{"compound": "Gd2Si2O7", "space_group": "C2/m", "system": "neutral Gd vacancy, 33-atom cell", "method": "DD-PBE0", "remark": "doubtful", "theoretical maximum bandgap in the neighbourhood of the Fermi energy [eV]": 5.527, "theoretical energy separation between the highest filled and lowest empty states [eV]": 0.897, "net spin magnetisation per cell [Bohr magnetons]": 32, "largest atomic spin magnetic moment [Bohr magnetons]": 6.919}
{"compound": "RbGaPH", "space_group": "P3m1", "system": "Cs substituting for Rb, 1 in 9", "method": "HSE", "theoretical maximum bandgap in the neighbourhood of the Fermi energy [eV]": 2.541, "theoretical energy separation between the highest filled and lowest empty states [eV]": 2.541}
{"compound": "orthorhombic perovskite LaYO3", "method": "GGA-PBEsol", "theoretical maximum bandgap in the neighbourhood of the Fermi energy [eV]": 4.369, "theoretical energy separation between the highest filled and lowest empty states [eV]": 4.369}
{"compound": "In3Ga4AlAs8", "space_group": "Amm2", "method": "evGW@r²SCAN", "theoretical maximum bandgap in the neighbourhood of the Fermi energy [eV]": 1.039, "theoretical energy separation between the highest filled and lowest empty states [eV]": 1.039}
{"compound": "Ba2AuInO4", "space_group": "P4/mmm", "system": "substitutional Co impurity at the Au site (CoAu), 1 of 4 replaced", "method": "DD-r²SCANH", "remark": "doubtful", "theoretical maximum bandgap in the neighbourhood of the Fermi energy [eV]": 2.790}
{"compound": "W2SSe2Te", "space_group": "P3m1", "system": "neutral Se-on-W antisite (next to 3 S and 3 Se), 24-atom cell", "method": "HSE06+D3(BJ)", "remark": "doubtful", "theoretical maximum bandgap in the neighbourhood of the Fermi energy [eV]": 0.571}
{"compound": "InAl3As2Sb2", "space_group": "P-4m2", "method": "DD-r²SCANH", "theoretical maximum bandgap in the neighbourhood of the Fermi energy [eV]": 1.769, "theoretical energy separation between the highest filled and lowest empty states [eV]": 1.769}
{"compound": "cubic perovskite MgTlF3", "method": "PBE0", "theoretical maximum bandgap in the neighbourhood of the Fermi energy [eV]": 5.942, "theoretical energy separation between the highest filled and lowest empty states [eV]": 5.942}
{"compound": "bronze-phase TiO2", "system": "substitutional vanadium impurity at the Ti site (5-fold site), 1 of 12 replaced", "method": "GGA-PBEsol", "remark": "doubtful", "theoretical maximum bandgap in the neighbourhood of the Fermi energy [eV]": 2.341, "expt.": "TiO2 (TiO2 (B), C2/m): band gap = 3.0 eV (n-type)"}
{"compound": "SnSiGe2", "space_group": "Pmc21", "method": "HSE", "theoretical maximum bandgap in the neighbourhood of the Fermi energy [eV]": 0.366, "theoretical energy separation between the highest filled and lowest empty states [eV]": 0.366}
{"compound": "6H-SiC", "system": "substitutional Ge impurity at the C site (GeC) (site 3 of 3), 1 of 24 replaced", "method": "HSE", "theoretical maximum bandgap in the neighbourhood of the Fermi energy [eV]": 1.061, "theoretical energy separation between the highest filled and lowest empty states [eV]": 1.061, "expt.": "undoped SiC (6H, P63mc): band gap = 3.03 eV (300 K)"}
{"compound": "Cd7Se2Te5", "space_group": "R3m", "system": "neutral interstitial H atom (H_{i}), 42 atoms per supercell", "method": "HSE", "theoretical maximum bandgap in the neighbourhood of the Fermi energy [eV]": 0.696, "theoretical energy separation between the highest filled and lowest empty states [eV]": 0.000, "expt.": "Cd7Se2Te5 (alloy, F-43m): band gap = 1.39 eV (film, 295 K, band-edge)"}
{"compound": "Ba3Sc2WO9", "space_group": "P-3m1", "method": "DFT-LDA", "theoretical maximum bandgap in the neighbourhood of the Fermi energy [eV]": 2.374, "theoretical energy separation between the highest filled and lowest empty states [eV]": 2.374}
{"compound": "Cd3Zn2S4Te", "space_group": "C2", "system": "substitutional Ag impurity at the Cd site (AgCd) (site 1 of 3), 1 of 9 replaced", "method": "HSE", "remark": "doubtful", "theoretical maximum bandgap in the neighbourhood of the Fermi energy [eV]": 0.956}
{"compound": "Cs4FeO3", "space_group": "P-1", "system": "substitutional Au impurity at the Fe site (AuFe), 1 of 4 replaced", "method": "HSE", "theoretical maximum bandgap in the neighbourhood of the Fermi energy [eV]": 1.750, "theoretical energy separation between the highest filled and lowest empty states [eV]": 1.750, "net spin magnetisation per cell [Bohr magnetons]": 11, "largest atomic spin magnetic moment [Bohr magnetons]": 3.412}
{"compound": "beta-BiTaO4", "system": "substitutional Sr impurity at the Ta site (SrTa) (site 1 of 2), 1 of 4 replaced", "method": "HSE", "theoretical maximum bandgap in the neighbourhood of the Fermi energy [eV]": 1.724, "theoretical energy separation between the highest filled and lowest empty states [eV]": 1.059, "net spin magnetisation per cell [Bohr magnetons]": 1, "largest atomic spin magnetic moment [Bohr magnetons]": 0.235, "expt.": "undoped BiTaO4 (P-1): band gap = 3.06 eV (powder, UV-vis diffuse reflectance)"}
{"compound": "Y6RuI10", "space_group": "P-1", "system": "neutral O interstitial, 34-atom cell", "method": "HSE", "remark": "doubtful: the cells may be in different spin or electronic states, so their differences needn't come from the stated change", "theoretical maximum bandgap in the neighbourhood of the Fermi energy [eV]": 0.603, "theoretical energy separation between the highest filled and lowest empty states [eV]": 0.603}
{"compound": "Sr2Bi2O5", "space_group": "P2_1/m", "system": "substitutional Ge impurity at the Bi site (GeBi) (site 2 of 2), 1 of 8 replaced", "method": "HSE", "theoretical maximum bandgap in the neighbourhood of the Fermi energy [eV]": 1.751, "theoretical energy separation between the highest filled and lowest empty states [eV]": 1.751, "net spin magnetisation per cell [Bohr magnetons]": 1, "largest atomic spin magnetic moment [Bohr magnetons]": 0.121}
{"compound": "tialite (Al2TiO5)", "method": "r²SCAN", "theoretical maximum bandgap in the neighbourhood of the Fermi energy [eV]": 3.454, "theoretical energy separation between the highest filled and lowest empty states [eV]": 3.454}
{"compound": "SrTiP2O8", "space_group": "C2/c", "system": "substitutional As impurity at the P site (AsP), 1 of 8 replaced", "method": "GGA-PBEsol", "theoretical maximum bandgap in the neighbourhood of the Fermi energy [eV]": 2.879, "theoretical energy separation between the highest filled and lowest empty states [eV]": 2.879, "expt.": "undoped SrTiP2O8 (phase not stated): optical gap = 3.6 eV (UV absorption edge, UV-Vis absorption)"}
{"compound": "CdZn2Se3", "system": "neutral Zn vacancy (VZn) in a sheet, 36 atoms per supercell", "method": "HSE", "theoretical maximum bandgap in the neighbourhood of the Fermi energy [eV]": 3.075}
{"compound": "AgBC4N4", "space_group": "P-43m", "system": "substitutional Ca impurity at the Ag site (CaAg), 1 of 4 replaced", "method": "HSE", "theoretical maximum bandgap in the neighbourhood of the Fermi energy [eV]": 5.149, "theoretical energy separation between the highest filled and lowest empty states [eV]": 0.148, "net spin magnetisation per cell [Bohr magnetons]": 1, "largest atomic spin magnetic moment [Bohr magnetons]": 0.090}
{"compound": "hexagonal La2O3", "system": "neutral interstitial Li atom (Li_{i}), 30 atoms per supercell", "method": "GGA-PBEsol", "theoretical maximum bandgap in the neighbourhood of the Fermi energy [eV]": 3.187, "theoretical energy separation between the highest filled and lowest empty states [eV]": 0.000, "expt.": "undoped La2O3 (P-3m1): band gap = 5.4 eV"}
{"compound": "MgZn2S2Se", "space_group": "Cm", "system": "substitutional In impurity at the Mg site (InMg), 1 of 6 replaced", "method": "PBEsol+D3", "remark": "doubtful: the moment doesn't fit the electron count, so bands are partly filled on this k-mesh", "theoretical maximum bandgap in the neighbourhood of the Fermi energy [eV]": 1.583, "theoretical energy separation between the highest filled and lowest empty states [eV]": 0.000}
{"compound": "2H-ScCuO2", "space_group": "P63/mmc", "system": "Cr substituting for Sc, 12.5% Cr", "method": "HSE", "theoretical maximum bandgap in the neighbourhood of the Fermi energy [eV]": 3.518, "theoretical energy separation between the highest filled and lowest empty states [eV]": 3.518, "net spin magnetisation per cell [Bohr magnetons]": 3, "largest atomic spin magnetic moment [Bohr magnetons]": 2.668, "expt.": "undoped ScCuO2 (phase not stated): optical gap = 3.3 eV"}
{"compound": "ZnTe", "space_group": "Pmmn", "system": "substitutional Cd impurity at the Zn site (CdZn) (site 1 of 2), 1 of 12 replaced", "method": "HSE", "theoretical maximum bandgap in the neighbourhood of the Fermi energy [eV]": 2.134, "theoretical energy separation between the highest filled and lowest empty states [eV]": 2.134, "expt.": "undoped ZnTe (zincblende, F-43m): band gap = 2.28 eV (300 K)"}
{"compound": "AlBAs2", "space_group": "R3m", "method": "PBEsol+D3", "theoretical maximum bandgap in the neighbourhood of the Fermi energy [eV]": 0.664, "theoretical energy separation between the highest filled and lowest empty states [eV]": 0.664}
{"compound": "Ge5Si7", "space_group": "P-4m2", "system": "Sn substituting for Si (site 1 of 4), 1 in 28", "method": "MS0", "theoretical maximum bandgap in the neighbourhood of the Fermi energy [eV]": 0.910, "theoretical energy separation between the highest filled and lowest empty states [eV]": 0.910}
{"compound": "Cd7S3SeTe3", "space_group": "Cm", "method": "HSE", "theoretical maximum bandgap in the neighbourhood of the Fermi energy [eV]": 0.762, "theoretical energy separation between the highest filled and lowest empty states [eV]": 0.762}
{"compound": "Ba3Sc2Cu2O5S2", "space_group": "I4/mmm", "system": "substitutional Cd impurity at the Cu site (CdCu), 1 of 4 replaced", "method": "SCAN+rVV10", "theoretical maximum bandgap in the neighbourhood of the Fermi energy [eV]": 1.363, "theoretical energy separation between the highest filled and lowest empty states [eV]": 0.052, "expt.": "undoped Ba3Sc2Cu2O5S2 (I4/mmm): band gap = 3.24 eV (powder, diffuse reflectance)"}
{"compound": "LaGaOSe2", "space_group": "Pca2_1", "method": "DFT-LDA", "theoretical maximum bandgap in the neighbourhood of the Fermi energy [eV]": 1.619, "theoretical energy separation between the highest filled and lowest empty states [eV]": 1.619}
{"compound": "Pb5SSe2Te2", "space_group": "C2/m", "system": "neutral Se vacancy (VSe), 30 atoms per supercell", "method": "GW (G0W0 from r²SCAN)", "theoretical maximum bandgap in the neighbourhood of the Fermi energy [eV]": 0.950, "theoretical energy separation between the highest filled and lowest empty states [eV]": 0.950}